Formula & Space group & Case & lab value & Functional & Remark & Highest phonon wavenumber at q = 0 (without LO–TO splitting) [cm⁻¹] \\
\hline
hexagonal ordered W0.5Mo0.5S2 & P-6m2 & - & - & GFN1-xTB (tight binding) & doubtful: it relaxed to a cell whose proportions differ from the given one's by over 8%; without LO-TO splitting & 445 \\
cubic Pb3Ca & Pm-3m & - & - & r²SCAN & without LO-TO splitting & 150 \\
rhombohedral Hf3Ge3N8 & R3 & - & - & PET-OMat-S (machine-learned potential) & without LO-TO splitting & 820 \\
hexagonal carborundum (SiC) & P6_3/mmc & +2% axial strain in the [11-20] direction & unstrained SiC (3-layer polytype, F-43m): highest zone-centre phonon 795 cm⁻¹ (Raman) & GGA-PBE & without LO-TO splitting & 757 \\
zinc-blende GaSb & F-43m & +2% uniaxial strain along [110] & unstrained GaSb (zinc blende, F-43m): highest zone-centre phonon 225.6 cm⁻¹ (Raman scattering) & GGA-PBE & without LO-TO splitting & 209 \\
W2ZrC3 & P-3m1 & - & - & PET-MAD-S 1.6 (machine-learned potential) & without LO-TO splitting & 628 \\
trigonal AlTi3HfN3 & P-3m1 & - & - & PET-OMat-S (machine-learned potential) & without LO-TO splitting & 561 \\
rhombohedral SnCN2 & R-3m & - & - & MACE-MPA-0 (machine-learned potential) & without LO-TO splitting & 1962 \\